{"formula": "ordered W₀.₅Mo₀.₅AsBr", "sg": "#156", "case": "+2% biaxial strain in the (0001) plane", "xc": "rev-vdW-DF2", "theoretical smallest direct gap [eV]": 0.829}
{"formula": "SbGa3Se6", "sg": "P21/m", "case": "on the lattice of SbAs3Se6", "xc": "HSE06+D3(BJ)", "theoretical smallest direct gap [eV]": 1.445}
{"formula": "CH3F2NOS", "sg": "P-1", "xc": "r2SCAN+D4", "theoretical smallest direct gap [eV]": 5.731}
{"formula": "Ag₃P₁₁ (silver phosphide)", "sg": "#8", "case": "+2% biaxial strain in the (100) plane", "xc": "r2SCANh", "theoretical smallest direct gap [eV]": 1.892, "median energy of the optical transitions [eV]": 4.820}
{"formula": "fergusonite YNbO₄", "xc": "DD-RSH-CAM", "theoretical smallest direct gap [eV]": 6.583, "lab value": "band gap = 4.55 eV (monoclinic fergusonite, powder, UV-vis diffuse reflectance)"}
{"formula": "C₂Cl₄N₃P", "sg": "#63", "case": "-3% uniaxial strain along [001], other dimensions held", "xc": "DD-r2SCANH", "theoretical smallest direct gap [eV]": 6.855}
{"formula": "Ba2PbZr3O9", "sg": "C2", "case": "+1.2% biaxial strain in the (100) plane", "xc": "LDA", "theoretical smallest direct gap [eV]": 3.424}
{"formula": "C₆H₁₂O₆Re₂S₂", "sg": "#2", "xc": "TASK", "theoretical smallest direct gap [eV]": 2.634}